DFT results

PBEsol+D3 run on ordered MgSe0.2Te0.8 (space group #119), -3% biaxial strain in the (001) plane finished: elastic strain energy = 6.873 meV per atom, ⟨σ_∥⟩ (tension positive) = -1.171 GPa
PET-OMAD-S (machine-learned potential) run on LaIr2B2N (space group I4/mmm) (remark: without LO-TO splitting) finished: highest-frequency Γ mode without LO–TO splitting = 1128 cm⁻¹
PET-OMat-S (machine-learned potential) run on Cu3TaS2Te2 (space group #35) finished: minimum optical phonon frequency ω_min at the Γ point (imaginary modes negative) = 68.32 cm⁻¹
LAK run on KSbF6 (space group #148) finished: volume = 14.0 Å3/atom
mBEEF run on HfZrPtS6 (space group #156) (remark: doubtful: it includes the strain energy of another functional's geometry) finished: enthalpy of formation = -1.26 eV atom⁻¹
PBE0-1/3 run on Al2PAs (space group P-4m2) finished: theoretical band gap = 3.04 eV
PET-OMat-S (machine-learned potential) run on La2AgCu (space group Amm2) (remark: without LO-TO splitting) finished: highest-frequency Γ mode without LO–TO splitting = 126 cm⁻¹
r2SCAN run on AuIrS2 (space group #166) finished: directionally averaged hole effective mass (harmonic mean) = 0.597 m_0
r2SCAN run on Pt2Ni2CuRu3 (space group Fmmm) finished: Ru–neighbour distance averaged over the 12 closest atoms = 2.645 Å
MACE-MPA-0 (machine-learned potential) run on Rb2BeO2 (space group #139) (remark: without LO-TO splitting) finished: highest-frequency Γ mode without LO–TO splitting = 1400 cm⁻¹
HSE06 run on Cu2CdSnSe2S2 (space group Fmm2) finished: electron effective mass = 0.12 m_0
HSE06 run on Pt5Au (space group P2/m) finished: volume = 15.5 Å3/atom
PBEsol run on ordered Rb0.5Na0.5CdP (space group #99) finished: minimum optical phonon frequency ω_min at the Γ point (imaginary modes negative) = 70.46 cm⁻¹
PBEsol+D3 run on Cs2Se (space group #43) finished: theoretical minimum direct energy gap = 2.264 eV
PBEsol run on tetrataenite (NiFe) (remark: without LO-TO splitting) finished: highest-frequency Γ mode without LO–TO splitting = 301 cm⁻¹
PET-OMAD-S (machine-learned potential) run on Cu3Sn2 (space group #12) finished: enthalpy of formation = 0.09 eV atom⁻¹
PBEsol run on Ga2AlN2P (space group #44), +2.4% biaxial strain in the (001) plane, other dimensions held (remark: doubtful: the gap is so narrow that the bands may be crossed or inverted) finished: theoretical minimum direct energy gap = 0.169 eV
PET-OMAD-S (machine-learned potential) run on Sr2Zn4GaSnGe2 (space group #38) finished: volume = 20.7 Å3/atom
HSE06 run on ordered Cd0.5Zn0.5S0.625Se0.375 (space group #160) finished: theoretical minimum direct energy gap = 1.706 eV
PBEsol run on Ba2H2AtCl (space group #99) finished: static dielectric constant ε_0 = 9.0
MS-B86bl run on η-Mn3N2 finished: average DOS within approximately ±0.4 eV of the Fermi level = 0.411 states/eV per atom, largest on-site spin moment = 3.456 μ_B [experimental value: ordered moment 3.4 μB (for Mn, 11 K, neutron powder diffraction)]
PET-OMAD-S (machine-learned potential) run on RuCuAl4 (space group P3m1) finished: elastic constant C44 = 38.08 GPa, Voigt-Reuss-Hill Poisson ratio ν_VRH = 0.325, longitudinal wave speed c_L in a polycrystal = 5.630 km/s, transverse elastic wave velocity in the polycrystal = 2.869 km/s, Debye temperature from elastic constants = 392.2 K
rev-vdW-DF2 run on ordered BiSBr0.5Cl0.5 (space group #25) finished: volume = 29.9 Å3/atom
r2SCAN run on K2Na2OSe (space group P4mm), +1.6% biaxial strain in the (100) plane finished: theoretical band gap = 2.21 eV